Simulation summary

1. hexagonal Mn3ZnC2 (No. 194), AFM, alternating (11-20) planes: DFT (PBEsol) volume 9.8 Å³ per atom
2. monoclinic AlBiS (No. 12): rev-vdW-DF2 volume 27.1 Å³ per atom
3. Fe7Pb7F34 (C2/m): r2SCAN meta-GGA (remark: not the ground state) volume 14.2 Å³ per atom [expt.: volume 14.24 Å³/atom (diffraction)]
4. Ge3Te4 (R-3m), at 1 GPa: r2SCAN+rVV10 volume 26.8 Å³ per atom
5. tetragonal Rb2CdTiO4 (No. 82): r2SCAN+D3(BJ) volume 18.2 Å³ per atom
6. cubic UNi5 (No. 216): r2SCAN+SOC volume 12.5 Å³ per atom
7. rhombohedral Pb2SeBr2 (No. 166): rev-vdW-DF2 volume 32.8 Å³ per atom
8. MnP-type MoAs (No. 62), +1% (001) biaxial strain: HSE06 hybrid DFT volume 16.1 Å³ per atom
9. tetragonal PtCu8 (No. 139): r2SCAN meta-GGA volume 12.0 Å³ per atom
10. trigonal RuRh3Co2 (No. 156): DFT (PBEsol) volume 12.6 Å³ per atom
11. trigonal VPt4Se8Te2 (No. 156): rVV10 volume 22.8 Å³ per atom
12. trigonal NbPt2Se5Te (No. 156): r2SCAN+rVV10 volume 22.8 Å³ per atom